1. cubic O3SnSr (Pm-3m, No. 221): SevenNet-l3i5 (machine-learned potential) average volume per atom 13.9 Å^3/atom [measured: O3SnSr (Pnma): volume 13.07 Å³/atom (diffraction)]